DFT results

rhombohedral MgSn (R3̄m) by PET-OMat-S (machine-learned potential) (remark: doubtful: it relaxed to a cell whose proportions differ from the given one's by over 8%) → atomic volume 24.6 Å³/atom
cubic ScAl₃N₄ (P4̄3m) by GGA-PBE → mass per unit volume 3.252 g/cm^3, average nearest-neighbor distance 1.946 Å, a-axis lattice constant 4.529 Å, mean Sc-site bond distance (CN = 4) 2.063 Å
rhombohedral In₂O₃ (R3̄) by RPBE+D3 → atomic volume 14.1 Å³/atom [experiment: In2O3 (R-3c): volume 12.61 Å³/atom (diffraction)]
orthorhombic La₅Ni₆Cd₁₁ (Cmmm) by GGA-PBE → formation enthalpy -0.31 eV atom⁻¹
trigonal VSiC₂ (P3m1) by GGA-PBEsol → density of states N(E) averaged over approximately E_F ± 0.4 eV 0.433 states/eV per atom, DOS spin polarization near E_F 14.59 %, highest spin magnetic moment among all atomic sites 0.506 μ_B
tetragonal YInN₂ (P4/nmm), (001) in-plane biaxial strain of +0.75% by HSE06@PBE → calculated minimum direct energy gap 1.920 eV
monoclinic PtPdSe₂S₂ (P2₁), uniaxially strained by -1.5% along [100] by HSE → calculated minimum direct energy gap 1.708 eV
rhombohedral CdMgS₂ (R3m), (0001) in-plane biaxial strain of +1% by HSE06@PBE → calculated electronic band gap 2.74 eV